We ran PBEsol on orthorhombic CaNbO₃(021) and found that its surface energy γ is 1.42 J m-2.

When Ga₂MoO₆ (space group P2/c) is calculated with r2SCAN+rVV10, the average volume per atom is 11.1 Å³ per atom.

When Ni₆AlSi (space group P4/mmm) is calculated with r2SCAN, the computed Eg is 0.00 eV.

When Er2LuC2 (space group P-3m1) is calculated with r2SCAN, the mass per unit volume is 9.30 g/cm³, the energy relative to competing phases is 63 meV per atom and the electronic density of states at the Fermi level N(EF) is 0.51 per eV per atom.

When HfIrAl (space group Pnma) is calculated with r2SCAN, the mass per unit volume is 12.98 g/cm³, the energy relative to competing phases is -61 meV per atom, the atomization energy per atom is 6.74 eV per atom and the electronic density of states at the Fermi level N(EF) is 0.44 per eV per atom.

We ran r2SCAN on MgZn₂GaN₃ (space group R3m) and found that its shear modulus is 77 GPa and its Young modulus is 197 GPa.

When zirconium(IV) oxide (ZrO₂) (space group P4/nmm) is calculated with HSE06, the computed minimum vertical gap between the valence and conduction bands is 4.27 eV and the computed electronic band gap Eg with SOC included is 4.11 eV. In experiments on ZrO2 (monoclinic, P21/c), the smallest direct gap is 5.3 eV (electron energy loss spectroscopy). In experiments on ZrO2 (phase not stated), the band gap is 5.8 eV (indirect).

When Y8CoRhPd6Sb8 (space group F-43m) (double counting: fixed, bands: pbesol, kelvin: 600) is calculated with PBEsol+DMFT at 600 K with a fixed double counting, the percentage of magnetic-ion-derived states at the poorer edge of the DMFT gap Eg, reported as 0 if Eg is zero or set by a wide band is 0.00 %.

When Ge₂IrO₆ (space group Pmn2₁) is calculated with r2SCAN, the average volume per atom is 9.8 Å³ per atom.

We ran r2SCAN+U on CoFe₃Rh₂O₉ (space group P6₃/mcm) (remark: the magnetic order is undecided) and found that its net spin moment is 0.20 μ_B/atom.

We ran r2SCAN+DMFT at 600 K with a fixed double counting on Y₃Fe₄Si₆ (space group Cmmm) (double counting: fixed, bands: r2scan, kelvin: 600) and found that its percentage of magnetic-ion-derived states at the poorer edge of the DMFT gap Eg, reported as 0 if Eg is zero or set by a wide band is 0.00 %.

We ran r2SCAN on Ti₄RuGe (space group C2/m) and found that its enthalpy of formation is -0.55 eV per atom.